Simulation summary

RuRh3Al4 (space group Pmmm, no. 47) | WC | volume: 13.3 Å³/atom
TiRh2In (space group Fm-3m, no. 225) | r2SCAN | volume: 15.5 Å³/atom
ZrTi5C6 (space group P-3m1, no. 164) | PET-OMat-S (machine-learned potential) | volume: 10.7 Å³/atom
Mg3Te2S (space group Cc, no. 9), 1 GPa | r2SCAN | volume: 28.9 Å³/atom
FeNi2Te4 (space group C2/m, no. 12) | r2SCAN | volume: 19.9 Å³/atom
In4C3 (space group R-3m, no. 166) | PBEsol | volume: 16.7 Å³/atom
MoCuAl (space group Fmmm, no. 69) | PBEsol | volume: 14.0 Å³/atom
PbSnO3 (space group R-3), at 9 GPa | LDA | volume: 13.9 Å³/atom [experimental value: PbSnO3 (Fd-3m) at ambient pressure: volume = 15.39 Å³/atom (diffraction)]
Mn3FeAg2Al6 (space group I4mm, no. 107) | PBEsol | volume: 13.5 Å³/atom
ZnCdAt4 (space group P2/m, no. 10) | r2SCAN+D3(BJ) | volume: 37.0 Å³/atom
calcium chloride (CaCl2) (space group Fm-3m, no. 225) | PBEsol | volume: 24.3 Å³/atom [experimental value: CaCl2 (Pnnm): volume = 28.09 Å³/atom (diffraction)]
Ti3ZnIn2 (space group P4/mmm, no. 123) | BEEF-vdW | volume: 18.2 Å³/atom